Simulation summary

orthorhombic ZnSiN2 in Pna21, -2% biaxial strain in the (010) plane by HSE06@PBE -> calculated band gap 4.82 eV
CaSrFeBiO₆ in F-43m, No. 216, at a pressure of 4 GPa by r²SCAN -> calculated band gap 0.00 eV
Ba2Ge in Pnma, +2% uniaxial strain along [100] by PBE -> calculated band gap 0.00 eV
Li₂TaNbO₆ in C2/m, No. 12 by PBE -> calculated band gap 3.69 eV
ScGaN₂ in P-4m2, No. 115, under uniaxial strain of +4.5% in the [100] direction by HSEsol -> calculated band gap 2.97 eV
AlSiGeTaO₈ in I-4m2, No. 119 by HSE06 -> calculated band gap 5.44 eV
TaNbCo6 in P-6m2 by r²SCAN -> calculated band gap 0.00 eV
FeRu in P4/mmm, No. 123, under uniaxial strain of +0.5% in the [100] direction by PBE+D2 (remark: doubtful) -> calculated band gap 0.00 eV
ZnNiPCl in I-4m2, at 3 GPa by PW91 -> calculated band gap 0.00 eV
3C-SiC in F-43m, No. 216, biaxially strained by -1% in the (111) plane by GW (G₀W₀@PBE) -> calculated band gap 2.08 eV [expt.: unstrained SiC (3C, F-43m): band gap 2.2 eV (298 K)]
MoS2, sheet by HSE06 (remark: doubtful: the step to a band edge, which was taken from another method's bands, may not hold here) -> calculated band gap 0.00 eV
ZrNiSn half-Heusler by AM05 -> calculated band gap 0.51 eV [expt.: band gap 0.45 eV (half-Heusler, single crystal, optical reflectivity with Kramers-Kronig analysis)]
TiMo₃Al₂C₂ in P3m1, No. 156 by r2SCAN+rVV10 -> calculated band gap 0.00 eV
Ba₂ZrTiO₆ in Fm-3m, No. 225 by HSE06 -> calculated band gap 3.82 eV [expt.: Ba2ZrTiO6 (alloy, Pm-3m): band gap 3.3 eV (diffuse reflectance)]
TiFe₃ in P4/mmm, No. 123 by PBE (remark: doubtful) -> calculated band gap 0.00 eV
WMoS₂Te₂ in Cm, No. 8 by GW (G₀W₀@PBEsol) -> calculated band gap 1.15 eV
Ga₂TeSe in P4/mmm, No. 123 by TPSS -> calculated band gap 0.00 eV [expt.: GaTe0.5Se0.5 (alloy, monoclinic, C2/m): band gap 1.8 eV (nanostructure, photoluminescence)]
Ba₂TiSnO₆ in P4/mmm, No. 123, under uniaxial strain of +2.4% in the [001] direction by r²SCAN -> calculated band gap 2.88 eV
MgLu₂Ta in Fm-3m, No. 225 by PBEsol -> calculated band gap 0.00 eV
Cs₂PdBr₄ in P4/mmm, No. 123 by PBEsol -> calculated band gap 1.43 eV
BaSrTi2O6 in P4/mmm, -3% biaxial strain in the (110) plane by HSE06 -> calculated band gap 3.04 eV [expt.: Ba0.5Sr0.5TiO3 (alloy, Pm-3m): optical gap 3.96 eV (film)]
BiInSe₃, two-dimensional crystal by PBEsol -> calculated band gap 1.02 eV
ZrWSn₂S₈ in C2/m, No. 12, +3.38% [010]/[001] shear strain by r²SCAN -> calculated band gap 0.00 eV
WS₂ in P6₃/mmc, No. 194, biaxially strained by +1% in the (0001) plane by GW (G₀W₀@LDA) -> calculated band gap 1.23 eV [expt.: unstrained WS2 (2H, P63/mmc): band gap 1.4 eV (bulk, indirect)]